First-principles data

Task: estimate the PBEsol result for LiIO$_{3}$ in No. 173.
Answer: V/N 12.8 A^3/atom
In the lab, LiIO3 (P63) shows a volume of 13.44 Å³/atom (diffraction).

Task: estimate the HSE06 result for InAlP$_{2}$ in No. 115 (at p = 0.5 GPa) (remark: without LO-TO splitting).
Answer: highest-frequency Γ mode without LO–TO splitting 438 cm⁻¹

Task: estimate the r²SCAN result for YScInN$_{3}$ in No. 107 (-0.8% (001) biaxial strain).
Answer: V/N 12.9 A^3/atom

Q: What does PET-OMAD-S+D3(BJ) (machine-learned potential) give for Y$_{2}$Sc$_{2}$AlN$_{5}$ in No. 160 (-2% uniaxial strain parallel to [1-100])?
A: The V/N is 11.4 A^3/atom.

Task: estimate the PBEsol+DMFT result for La$_{2}$Pd$_{2}$PAsO$_{2}$ in No. 99.
Answer: maximum long-time d-shell magnetic moment in the paramagnetic phase 0.021 μ_B, largest instantaneous d-electron local moment 0.742 μ_B and quasiparticle mass enhancement factor m*/m$_{b}$ 1.012

Task: estimate the HSE06 result for GaAl$_{2}$B$_{2}$As$_{5}$ in No. 44.
Answer: calculated minimum direct energy gap 1.108 eV

Task: estimate the HISS result for YNiRh in No. 187.
Answer: V/N 17.9 A^3/atom

Q: What does SCAN+rVV10 give for Rb$_{2}$NaCaF$_{6}$ in No. 225?
A: The V/N is 16.8 A^3/atom.

Q: What does PBEsol give for InAl$_{3}$AsSb$_{3}$ in No. 8 (+1% (001) biaxial strain) (remark: without LO-TO splitting)?
A: The highest-frequency Γ mode without LO–TO splitting is 336 cm⁻¹.

Task: estimate the HSE12 result for Ba$_{2}$SrAs$_{2}$ in No. 164.
Answer: calculated energy band gap 1.15 eV

Task: estimate the r2SCAN+D3(BJ) result for Br$_{4}$I$_{3}$Cl in No. 44 (remark: doubtful: it relaxed to a cell whose proportions differ from the given one's by over 8%).
Answer: mean clamped-ion dielectric constant 6.687 and polarization-averaged long-wavelength refractive index 2.586

Task: estimate the WC result for AgCuGa$_{2}$TeS$_{3}$ in No. 8 (remark: doubtful: it includes the strain energy of another functional's geometry).
Answer: ΔE$_{f}$ -0.43 eV atom⁻¹

Task: estimate the PET-OMat-S (machine-learned potential) result for Li$_{2}$ScO$_{6}$I in No. 148 (at p = 8 GPa).
Answer: V/N 10.3 A^3/atom

Task: estimate the HSE06 result for Cs$_{2}$KCo$_{3}$Se$_{6}$ in No. 12 (-1.2% (100) biaxial strain).
Answer: lowest zone-center optical phonon frequency (negative if imaginary) 53.71 cm⁻¹

Q: What does LDA give for Cu3PSSe3 in Cm?
A: The ΔE$_{f}$ is -0.20 eV atom⁻¹.

Task: estimate the HSE06 result for TaNbPt2Au8 in C2/m.
Answer: ΔE$_{f}$ -0.08 eV atom⁻¹